According to r²SCAN+SOC, cubic GaGePt [F-43m, no. 216] has a mean atomic volume of 18 Å³/atom.
At the PBE0 level, tetragonal As2Ga3P [I-4m2, no. 119] shows a theoretical lowest direct band-gap energy E_dir of 2.336 eV.
According to TASK, monoclinic PbPtS2Se [C2/m, no. 12] (lattice fixed to that of PtGeS2Se) (remark: doubtful: the gap is so narrow that the bands may be crossed or inverted) has a theoretical lowest direct band-gap energy E_dir of 0.111 eV.
According to MS-PBEl, trigonal S4Se2Sn3 [P3m1, no. 156] has a theoretical lowest direct band-gap energy E_dir of 1.527 eV.
At the PET-OMat-S+D3(BJ) (machine-learned potential) level, monoclinic Cs2I4InK [P2/m, no. 10] shows a bulk elastic modulus of 11 GPa.
According to SevenNet-l3i5 (machine-learned potential), orthorhombic Ge3PtSr [Fmm2, no. 42] has a maximum zone-centre phonon frequency ω_max of the modelled cell of 216.0 cm-1.
According to DFT-r2SCAN, monoclinic ordered Mg2Ta0.5Nb0.5N3 [Cm, no. 8] (P = 2.5 GPa) has a static dielectric constant ε0 of 37.
According to DFT-r2SCAN, orthorhombic platinum digermanide [Pnnm, no. 58] has a λep of 0.454 and an electron mean free path (EMFP) at 300 K of 6.818 nm.
At the DFT-r2SCAN level, monoclinic ORb2Se2Zn2 [C2/m, no. 12] (uniaxially strained by -2% along [100]) (remark: without LO-TO splitting) shows an ω_max(Γ) of 677 cm-1.
At the DFT (LDA) level, cubic P4Sn3 [P-43m, no. 215] shows an electron effective mass m* of 0.27 m_e.
At the r²SCAN+rVV10 level, hexagonal HfNi6Sn [P-6m2, no. 187] shows a near-Fermi-level density of states (DOS, window half-width ≈ 0.2 eV) of 0.440 states/eV per atom.
According to DFT-PBEsol, NbRuCuAl [F-43m] has a near-Fermi-level density of states (DOS, window half-width ≈ 0.2 eV) of 0.935 states/eV per atom, a ⟨vF⟩ of 2.552 10⁵ m/s, a Hill-averaged shear modulus GH of 43.97 GPa, a Hill-averaged Young's modulus of 123.0 GPa and a VRH Poisson's ratio of 0.399.
According to DFT-r2SCAN, cubic F6PdTl2 [Fm-3m, no. 225] (uniaxially strained by -1.5% along [110]) (remark: without LO-TO splitting) has an ω_max(Γ) of 591 cm-1.
According to DFT-PBEsol, A15 IrV3 (ε_biax = +1.2% in the (111) plane) has a mean atomic volume of 13 Å³/atom. When unstrained IrV3 (Pm-3n) is measured, the volume is 13.70 Å³/atom (diffraction).
According to SG4, rhombohedral N2NbY [R-3m, no. 166] has a formation energy from the elements of -1.5 eV/atom.
At the PET-MAD-S 1.6 (machine-learned potential) level, trigonal Mg2PbS3 [P-3m1, no. 164] shows a mean atomic volume of 21 Å³/atom.
According to GFN1-xTB (tight binding), cubic lead diselenide [Pa-3, no. 205] (ε_biax = -1.2% in the (111) plane) has a mean atomic volume of 27 Å³/atom.
According to DFT-r2SCAN, Ta3NbAsSb3 [Cm] has a mean atomic volume of 20 Å³/atom.
According to PET-OMAD-S (machine-learned potential), NaIrS2 [P-3m1] has a Hill-averaged shear modulus GH of 38.55 GPa, a Hill-averaged Young's modulus of 98.56 GPa, a C11 of 170.7 GPa, a C12 of 58.15 GPa, a C13 of 36.76 GPa and a C33 of 95.77 GPa.
According to DFT-HSE06, tetragonal barium orthogermanate [I4/mmm, no. 139] (uniaxially strained by +1% along [001]) has a mean atomic volume of 15 Å³/atom.
According to DFT-PBEsol, monoclinic ordered In0.75Al0.25P0.75As0.25 [Cm, no. 8] has a lowest zone-center optical phonon frequency (negative if imaginary) of 47.81 cm-1.
According to DFT-r2SCAN, SnGe2SiO8 [P2/m] has a formation energy from the elements of -2.0 eV/atom.
At the DFT (LDA) level, cubic Hf2VW [Fm-3m, no. 225] (lattice fixed to that of Nb2VW) shows a near-Fermi-level density of states (DOS, window half-width ≈ 0.2 eV) of 1.753 states/eV per atom, a ⟨vF⟩ of 4.120 10⁵ m/s, a spin polarisation of the electronic states near the Fermi level of -5.84 % and a max. atomic spin moment ms of 0.554 Bohr magnetons.
At the PET-OMat-S (machine-learned potential) level, orthorhombic EuScZn4 [Pmmm, no. 47] shows a lowest zone-center optical phonon frequency (negative if imaginary) of 82.98 cm-1.
According to AM05, tetragonal rutile tin dioxide (uniaxially strained by -0.8% along [110]) has an E(ε) − E(0) of 0.924 meV/atom and an axial stress under uniaxial loading (tensile positive) of -2.643 GPa.
According to DSH+SOC, rhombohedral N3WY [R3c, no. 161] (P = 10 GPa) has a theoretical lowest direct band-gap energy E_dir of 2.279 eV.
According to rVV10, trigonal AlGa5P2Sb4 [P3m1, no. 156] (remark: doubtful: it includes the strain energy of another functional's geometry) has a formation energy from the elements of -0.2 eV/atom.
According to MACE-MPA-0 (machine-learned potential), tetragonal ordered Cd0.75Zn0.25S [I-42m, no. 121] has a lowest zone-center optical phonon frequency (negative if imaginary) of 56.01 cm-1.
According to OFR2, rhombohedral manganese metasilicate [R-3, no. 148] (ε_biax = +0.8% in the (0001) plane) has a max. atomic spin moment ms of 4.422 Bohr magnetons.
At the DFT-PBEsol level, CaCu2Sn [P4/mmm] shows a near-Fermi-level density of states (DOS, window half-width ≈ 0.2 eV) of 0.428 states/eV per atom, a ⟨vF⟩ of 7.812 10⁵ m/s, a Hill-averaged shear modulus GH of 32.51 GPa, a Hill-averaged Young's modulus of 84.36 GPa, a C11 of 115.0 GPa and a C12 of 45.54 GPa.
According to DFT-PBEsol, triclinic ordered In0.5Ga0.25Al0.25Sb0.75As0.25 [P1, no. 1] (ε_biax = +1% in the (001) plane) has a lowest zone-center optical phonon frequency (negative if imaginary) of 46.66 cm-1.
At the DFT-r2SCAN level, HfTaNbC3 [P3m1] shows a phonon contribution to the basal-plane electrical resistivity at 300 K of 23.96 μΩ cm, a phonon-limited resistivity along the c axis at 300 K of 26.25 μΩ cm, a λep of 0.659 and an electron mean free path (EMFP) at 300 K of 5.026 nm.